Calculated properties

Measurements on Ga2S3 (Cc) find a volume of 21.34 Å³/atom (294 K, diffraction). When gallium sesquisulfide in I-4, No. 82 is calculated with r2SCAN, the volume is 23 Å³ per atom.